| crystal | symmetry | system | theory | remark | result | expt. |
|---|---|---|---|---|---|---|
| orthorhombic Ag2InGaTe4 | Ama2 | - | PBE+D3(BJ) | - | density of states within about 0.4 eV of the Fermi level 0.194 states/eV per atom | - |
| LuGa3O6 | Cm | - | HSE06@PBE | - | calculated band gap 4.02 eV | - |
| orthorhombic Cs2Ga2Br3Cl3 | Fmm2 | - | revTPSS | - | volume 31.7 Å³ per atom | - |
| Hg2SSe | P3m1 | -1.2% biaxial strain in the (0001) plane | PET-OMat-S (machine-learned potential) | - | energy relative to the unstrained cell 2.121 meV/atom; mean in-plane stress, positive in tension -0.969 GPa | - |
| tetragonal Ba2YNbO6 | P4/mmm | P4/mmm-ordered, unlike-pair fraction 33% | HSE06@PBE | - | calculated band gap 2.37 eV | Ba2YNbO6 (Fm-3m): band gap = 3.8 eV (powder, diffuse reflectance) |
| orthorhombic NiSi | Pmmn | biaxially strained by +0.75% in the (001) plane | PET-OMat-S (machine-learned potential) | without LO-TO splitting | highest zone-center phonon frequency 414 cm⁻¹ | NiSi (Pnma): highest zone-centre phonon = 398 cm⁻¹ (film, Raman scattering at room temperature) |
| hexagonal Ta4WN5 | P-6m2 | - | LAK | - | density of states within about 0.2 eV of the Fermi level 0.219 states/eV per atom | - |
| orthorhombic PdNi2 | Immm | +1.5% [001] uniaxial strain, lateral dimensions fixed | DFT (PBE) | - | mean distance to the nearest neighbour 2.560 Å; shortest distance from Pd to its first shell of neighbours 2.618 Å; longest distance from Pd to its first shell of neighbours 2.652 Å | - |